Simulation summary

rhombohedral MgZn3S4 [R-3m] by PBE+D3(BJ) => theoretical band gap 0.3 eV; vs observed: Zn0.75Mg0.25S (alloy, P63mc): band gap 3.95 eV (film, 300 K, optical transmission)
ZrTiSe4, two-dimensional (2D) nanosheet, +1.6% biaxial strain in its plane by DFT-LDA => DOS at the Fermi level 0.089 states/eV per atom, mean in-plane 2D stress (positive = tensile) 1.295 N/m
titanium ditelluride, two-dimensional (2D) nanosheet by GGA-PBEsol => workfunction 4.9 eV
cubic LaFe4Sb12 [Im-3] by GGA-PBE (remark: doubtful: the smearing may have much effect on the result) => net spin moment 0.0 μ_B/atom
monoclinic SnGe3Te4 [Pm], -3% biaxial strain in the (001) plane by LAK (remark: doubtful) => DOS within ~0.2 eV of EF 0.069 states/eV per atom
monoclinic InAl3P2As2 [Pm], +2.4% biaxial strain in the (001) plane, other dimensions held by PBE+D3(BJ) => hole effective mass (harmonic mean over directions) 0.207 m₀, strain energy 14.02 meV/atom, average in-plane normal stress (+ tensile, − compressive) 3.895 GPa
trigonal PtCuAl3 [P3m1], +1% biaxial strain in the (0001) plane by PET-OMAD-S (machine-learned potential) => strain energy 2.324 meV/atom, average in-plane normal stress (+ tensile, − compressive) 2.382 GPa
WMoN2 [Pmm2] by r²SCAN => DOS within ~0.2 eV of EF 0.521 states/eV per atom, mean carrier speed at the Fermi energy 5.542 10⁵ m/s
tetragonal lithium calcium silicate [I-42m], at 2.5 GPa by HSE06@PBE => theoretical direct band gap 7.920 eV
hexagonal TaNbC2 [P-6m2] by GGA-PBE => DOS within ~0.2 eV of EF 0.433 states/eV per atom, mean carrier speed at the Fermi energy 6.176 10⁵ m/s
spinel FeCr2S4 [Fd-3m], -1.5% biaxial strain in the (001) plane by PET-OMat-S (machine-learned potential) (remark: not the ground state) => mean atomic volume 17 Å3/atom; vs observed: unstrained FeCr2S4 (Fd-3m): volume 17.83 Å³/atom (diffraction)
LiICl2 [R-3m] by PBEsol+D3(BJ) => hole effective mass (harmonic mean over directions) 1.178 m₀, single-crystal elastic constant C11 -29.72 GPa, single-crystal elastic constant C12 49.93 GPa, single-crystal elastic constant C13 10.09 GPa, single-crystal elastic constant C33 126.2 GPa
HfPtSe10, two-dimensional (2D) nanosheet by GGA-PBEsol => DOS within ~0.2 eV of EF 0.361 states/eV per atom
MgSnO3 [R32], at 5 GPa by GGA-PBEsol => average electron effective mass 0.27 m₀
orthorhombic Pb3HfTi2O9 [Cmmm] by GGA-PBE => mean atomic volume 13 Å3/atom
monoclinic ZrHf3O8 [Cm] by GGA-PBEsol => crystal density 7.527 g cm⁻³, ⟨dNN⟩ 2.050 Å, a 11.24 Å, lattice parameter b 3.979 Å, c lattice constant 7.959 Å, conventional unit cell angle β 110.7 °